r²SCAN run on Ga4P3N in Pm-3m finished: formation energy from the elements = 0.20 eV atom⁻¹
PBEsol run on Rb2ZnF2I2 in I4/mmm, #139 finished: calculated minimum direct energy gap = 2.604 eV
PBEsol+DMFT run on Ni2AuZn in I4/mmm, #139, -2.25% equibiaxial strain in (001) finished: maximum PM-phase persistent d-shell moment = 0.198 Bohr magnetons, largest instantaneous d-shell moment m_inst = 0.970 Bohr magnetons, quasi-particle mass in units of the bare band mass = 1.842
PBEsol+D3 run on Hg3Zn3S4Se2 in P3m1, #156 (remark: doubtful) finished: calculated bandgap = 0.00 eV
PBEsol+SOC run on cuprous oxide in Fm-3m, #225 finished: DOS near E_F (about ±0.2 eV) = 1.276 states/eV per atom, avg. Fermi velocity v_F = 1.048 10⁵ m/s
PBEsol run on zincblende magnesium selenide, under +2.25% shear between [001] and [110] finished: electron effective mass = 0.18 m_0
HSE03 run on Mn2CoGe in P4/mmm (remark: doubtful: it relaxed to a cell whose proportions differ from the given one's by over 8%) finished: net spin moment = 2.55 Bohr magnetons per atom; vs experiment: Mn2CoGe (F-43m): saturation moment per atom 0.7475 μB (polycrystal, 5 K, SQUID)
HSE06 run on cesium lead iodide in Cmcm, #63 finished: calculated bandgap = 3.09 eV
TASK run on KTaO2 in R3m (remark: doubtful) finished: electron effective mass = 1.22 m_0
PET-OMat-S (machine-learned potential) run on U2Cu4Sb5 in I4/mmm, #139 finished: formation energy from the elements = -0.14 eV atom⁻¹
HSE06 run on WGeO4 in Pnna, #52, -2% equibiaxial strain in (001) finished: calculated bandgap = 1.82 eV
PBEsol run on PdSe2 in Pa-3, +3.6% shear strain between [110] and [001] finished: total energy per atom referenced to zero strain = 1.291 meV atom⁻¹, shear stress σ_s = 0.748 GPa